Simulation summary

[GFN1-xTB (tight binding)] 9R copper: cell volume per atom = 14.0 Å³/atom; vs experiment: Cu (Fm-3m): volume = 11.81 Å³/atom (diffraction)
[r2SCAN] orthorhombic Fe2Pd4CuPt (Cmmm), external pressure of 12 GPa: cell volume per atom = 13.3 Å³/atom
[PBEsol] rhombohedral ScInN2 (R3m): lowest zone-center optical phonon frequency (negative if imaginary) = 106.4 cm^-1, ⟨ε∞⟩ = 7.104, isotropic average of the lattice thermal conductivity tensor at room temperature = 60.44 W/m·K, lattice thermal conductivity perpendicular to the c axis at room temperature = 72.28 W/m·K, c-axis κ_lat at room temperature = 36.76 W/m·K, direction-averaged lattice contribution to the thermal conductivity at room temperature with every element isotopically pure = 60.74 W/m·K
[PET-OMAD-S (machine-learned potential)] AgHg2GaSe2S2 (Fmm2): bulk modulus = 57 GPa
[r2SCAN] hexagonal strontium oxide (P6_3/mmc): bulk modulus = 90 GPa; vs experiment: SrO (rock salt, Fm-3m): bulk modulus = 91.21 GPa (single crystal, 298 K, adiabatic, ultrasonic pulse)
[PBEsol] RbZnSb (P63/mmc): cell volume per atom = 32.5 Å³/atom
[PET-OMat-S (machine-learned potential)] tetragonal CsInTe2 (I-4m2) (remark: without LO-TO splitting): highest Γ-point phonon frequency = 171 cm^-1
[r2SCAN] trigonal CsScS2 (P-3m1): cell volume per atom = 26.2 Å³/atom